Calculated properties

When Ba4TlCdSn2 (R-3m) (on the lattice of Ba4HgCdSn2) is calculated with SevenNet-0 (machine-learned potential) (remark: without LO-TO splitting), the top zone-centre optical mode is 60 cm⁻¹. When Cd2TiO4 (Pbam) is calculated with GGA-PBE (remark: without LO-TO splitting), the top zone-centre optical mode is 621 cm⁻¹. When wurtzite copper(I) chloride (+3% biaxial strain in the (0001) plane, other dimensions held) is calculated with GGA-PBEsol (remark: without LO-TO splitting), the top zone-centre optical mode is 245 cm⁻¹. In experiments on unstrained CuCl (F-43m), the highest zone-centre phonon is 173 cm⁻¹ (single crystal, 80 K, Raman). We ran r2SCAN meta-GGA on alpha-molybdenum diboride (P6/mmm, no. 191) (+0.75% shear strain between [0001] and [11-20]) (remark: doubtful: differences from other cells or methods may come from unequal k-meshes, smearings or other settings; without LO-TO splitting) and found that its top zone-centre optical mode is 849 cm⁻¹. When Mo4Se7Te (Pm, no. 6) is calculated with SevenNet-0+D3(BJ) (machine-learned potential) (remark: without LO-TO splitting), the top zone-centre optical mode is 346 cm⁻¹. When Al4Se3S (P3m1) (-1.5% biaxial strain in the (0001) plane) is calculated with PBE+D3(BJ) (remark: without LO-TO splitting), the top zone-centre optical mode is 479 cm⁻¹. When cubic lead titanate (Pm-3m, no. 221) is calculated with MACE-MPA-0+D3(BJ) (machine-learned potential) (remark: without LO-TO splitting), the top zone-centre optical mode is 476 cm⁻¹. Experimentally, PbTiO3 (tetragonal perovskite, P4mm) has a highest zone-centre phonon of 626.8 cm⁻¹ (ceramic, 300 K, unpolarised Raman). We ran GGA-PBEsol on MgInAlO4 (R3m) (remark: without LO-TO splitting) and found that its top zone-centre optical mode is 702 cm⁻¹.